{"formula": "K3AlO3", "sg": "C2/m", "xc": "the RPA on the volume (on r²SCAN's orbitals)", "RPA atomic volume [A^3/atom]": 17.25}
{"formula": "Cs2CrF6", "sg": "I4/mmm", "xc": "the RPA on the volume (on r²SCAN's orbitals)", "RPA atomic volume [A^3/atom]": 19.61, "measured": "Cs2CrF6 (Fm-3m): volume 20.40 Å³/atom (diffraction)"}
{"formula": "SrYRh4", "sg": "F-43m", "xc": "the RPA on the volume (on r²SCAN's orbitals)", "RPA atomic volume [A^3/atom]": 18.27}
{"formula": "thortveitite (scandium pyrosilicate)", "xc": "the RPA on the volume (on r²SCAN's orbitals)", "RPA atomic volume [A^3/atom]": 11.53, "measured": "volume 11.47 Å³/atom (diffraction)"}
{"formula": "Cu2GaBS4", "sg": "I-4", "xc": "the RPA on the volume (on r²SCAN's orbitals)", "RPA atomic volume [A^3/atom]": 16.20}
{"formula": "ordered Cs0.5Li0.5Br", "sg": "P4/nmm", "xc": "the RPA on the volume (on r²SCAN's orbitals)", "RPA atomic volume [A^3/atom]": 32.01}
{"formula": "Ag2PbGeS4", "sg": "Ama2", "xc": "the RPA on the volume (on r²SCAN's orbitals)", "RPA atomic volume [A^3/atom]": 22.13}
{"formula": "La2Au17", "sg": "R-3m", "xc": "the RPA on the volume (on r²SCAN's orbitals)", "RPA atomic volume [A^3/atom]": 19.53}